SnGe (P63mc) by r2SCAN → volume 28.7 Å³ per atom
tetragonal AgGa8Al2 (P4/mmm) by r2SCAN → volume 17.8 Å³ per atom
Ca3Y3MgS8 (R-3m) by r2SCAN → volume 23.0 Å³ per atom
hexagonal MgNi2Zn3 (P6/mmm) by r2SCAN → volume 14.3 Å³ per atom
AlB2-type BaGa2 (P6/mmm) by r2SCAN → volume 28.9 Å³ per atom
Sr2Ge2Bi (P4/mbm) by r2SCAN+rVV10 → volume 28.4 Å³ per atom
Sc5IrPd2 (I4/mcm) by r2SCAN → volume 19.8 Å³ per atom
monoclinic Mn2Rh4Ir3 (C2/m) by r2SCAN → volume 13.8 Å³ per atom
rhombohedral InUCl6 (R-3) by r2SCAN+U → volume 32.7 Å³ per atom
RbTlGe2F6 (C2/c) by r2SCAN → volume 20.4 Å³ per atom
tetragonal TiRhIrIn (I-4m2) by r2SCAN → volume 15.6 Å³ per atom
monoclinic C6H4N2Se (P21/c) by r2SCAN+rVV10 → volume 11.7 Å³ per atom; vs expt.: volume 12.63 Å³/atom (291 K, diffraction)
orthorhombic MgNiGeO4 (Imma) by r2SCAN+U → volume 10.0 Å³ per atom
C6H14Cl2N8Sn (P21/c) by r2SCAN+rVV10 → volume 10.6 Å³ per atom; vs expt.: volume 11.27 Å³/atom (293 K, diffraction)
cubic La2Mn2O7 (Fd-3m) by r2SCAN+U → volume 12.4 Å³ per atom
La12Ni5Al (Immm) by r2SCAN → volume 28.6 Å³ per atom
tetragonal K2PaTeO6 (P4mm) by r2SCAN → volume 15.2 Å³ per atom
orthorhombic CsMnUTe3 (Cmcm) by r2SCAN+rVV10 → volume 37.0 Å³ per atom
hexagonal Hf3RhPd2Ga3 (P-6) by r2SCAN → volume 16.9 Å³ per atom
triclinic Ni2Mn3Ti(PO4)6 (P1) by r2SCAN+U → volume 11.8 Å³ per atom
triclinic C12H10Ho2O16 (P-1) by r2SCAN+rVV10 → volume 9.7 Å³ per atom; vs expt.: volume 10.17 Å³/atom (293 K, diffraction)
Pd2CuAl3 (P-3m1) by r2SCAN → volume 13.8 Å³ per atom
Cs6YS4 (P63mc) by r2SCAN+rVV10 → volume 40.8 Å³ per atom
In2AlF5 (C2/c) by r2SCAN+rVV10 → volume 14.9 Å³ per atom
monoclinic PtAg4 (C2/m) by r2SCAN → volume 16.8 Å³ per atom
rhombohedral Nb3CrFe8 (R3m) by r2SCAN → volume 13.4 Å³ per atom
orthorhombic CaSn2O2(PO4)2 (Fddd) by r2SCAN → volume 12.1 Å³ per atom
NaLa(NH2)4 (Cc) by r2SCAN → volume 10.5 Å³ per atom
monoclinic CePaV2O8 (C2) by r2SCAN+U → volume 11.9 Å³ per atom
montroseite vanadium(III) oxyhydroxide by r2SCAN+U → volume 8.8 Å³ per atom
rhombohedral manganese(II) titanate (MnTiO3) (R-3c) by r2SCAN+U → volume 10.6 Å³ per atom; vs expt.: MnTiO3 (R-3): volume 10.89 Å³/atom (diffraction)
La3AsSe6 (Cmc21) by r2SCAN+rVV10 → volume 30.2 Å³ per atom